Simulation summary

With LDA, we obtain for the strontium copper bromide SrCuBr4 (I4/mcm) a density of states within about 0.4 eV of the Fermi level of 0.521 states/eV per atom and a largest spin moment on one atom of 0.000 μB.
Calculations on the manganese iron boride MnFe2B4 (Immm) with LDA (remark: doubtful) yield a volume of 7.3 Å³ per atom.
With PET-OMat-S (machine-learned potential), we obtain for La2Ru3CoZn4 intermetallic (P-4m2) a lowest optical phonon at the zone centre (negative if imaginary) of -77.66 cm⁻¹.
With BLYP, we obtain for Pb2ScBiSn2O9 (Cmmm) (remark: doubtful: it includes the strain energy of another functional's geometry) an energy of formation of -1.57 eV per atom.
Calculations on the cobalt germanide Co7Ge (Pmm2) with r²SCAN yield a density of states within about 0.2 eV of the Fermi level of 0.746 states/eV per atom, a spin polarisation near the Fermi level of -58.29 % and a largest spin moment on one atom of 1.870 μB.
With HSE06, we obtain for Ti7Mo intermetallic (P4/mmm) a volume of 17.1 Å³ per atom.
With r²SCAN, we obtain for VPd5 intermetallic (Cmmm) (-0.8% biaxial strain in the (100) plane) a volume of 14.6 Å³ per atom.
Calculations on KNaSrCaI6 (R3) with GGA-PBEsol yield a mean electron mass of 0.30 electron masses.
Calculations on NaTaF6 (P42/mcm) with SG4 yield a hole mass (harmonic mean over directions) of 5.141 m_e.
Calculations on TiAu4 intermetallic (Pnma) with HSE06 yield an energy of formation of -0.27 eV per atom.
With GGA-PBEsol, we obtain for Ni3Au3Sn2 intermetallic (Pm) a volume of 15.4 Å³ per atom.
Calculations on Fe2MnPdNi4 intermetallic (P4/mmm) with LDA yield a bulk modulus of 209 GPa.
Calculations on SrGeF6 (R-3m) with HSE06 yield an elastic constant C33 of 128.1 GPa, an elastic constant C44 of 24.32 GPa, a Poisson's ratio (Hill average) of 0.359, a longitudinal speed of sound in a polycrystal of 4.385 km/s, a transverse speed of sound in a polycrystal of 2.054 km/s and an elastic Debye temperature of 295.0 K.
Calculations on TiW2NiSi4 (Pm) (+1.2% uniaxial strain along [010]) with r²SCAN yield a theoretical band gap of 0.00 eV.
With HSE06, we obtain for Au3Ni4In2 intermetallic (C2/m) (-1% biaxial strain in the (001) plane) a theoretical band gap of 0.00 eV.
With GGA-PBEsol, we obtain for the lanthanum yttrium scandium phosphide LaY2ScP4 (Imma) (-0.75% biaxial strain in the (001) plane) a volume of 22.1 Å³ per atom.
Calculations on the copper gallium vanadium sulfide Cu2GaVS4 (I-4) with HSE06 yield a net moment of 0.25 μB per atom.
With r2SCAN+rVV10, we obtain for MoTe2 (P63mc) a volume of 25.5 Å³ per atom. Experimentally, MoTe2 (P63/mmc) has a volume of 24.96 Å³/atom (diffraction).
With GGA-PBEsol, we obtain for L10 PtMn (+3% biaxial strain in the (100) plane, other dimensions held) (remark: doubtful: the run may have ended in a false, metastable or unconverged electronic or spin state) a density of states within about 0.4 eV of the Fermi level of 0.590 states/eV per atom.
Calculations on Mo2Co3Al intermetallic (Cmmm) with SevenNet-l3i5 (machine-learned potential) yield a volume of 12.8 Å³ per atom.
With PET-OMat-S+D3(BJ) (machine-learned potential), we obtain for Cd2Zn2SeTe3 (Pmm2) a bulk modulus of 46 GPa.
Calculations on VZrPt2S8 (P3m1) (at 1.5 GPa) with r2SCAN+D3(BJ) yield a lattice constant a of 3.518 Å, a lattice constant c of 20.79 Å, a density of 5.876 g/cm³, a mean distance to the nearest neighbour of 2.422 Å, a shortest distance from V to its first shell of neighbours of 2.405 Å and a longest distance from V to its first shell of neighbours of 2.418 Å.
With GGA-PBEsol, we obtain for scheelite-type CaMoO4 a volume of 12.8 Å³ per atom. When it is measured, the volume is 12.99 Å³/atom (298 K, diffraction).
With GAM, we obtain for Sc3Cu4 (I4/mmm) (+1.6% biaxial strain in the (001) plane) a density of states within about 0.2 eV of the Fermi level of 0.833 states/eV per atom, a spin polarisation near the Fermi level of 15.19 % and a largest spin moment on one atom of 0.159 μB.